How well do first-principles methods describe W5SiB2 (I4/mcm)?

Band gap
- measured: 0 eV (Mo5SiB2 type (T2), a metal, no gap)
- calculated, DFT-PBEsol: 0.00 eV
- calculated, DFT-PBE: 0.00 eV
- calculated, DFT (LDA): 0.00 eV
- calculated, DFT-r2SCAN: 0.00 eV

Debye temperature
- measured: 470 K (calorimetric, low-temperature heat capacity)
- calculated, SevenNet-l3i5 (machine-learned potential): 363.9 K
- calculated, DFT-r2SCAN: 457 K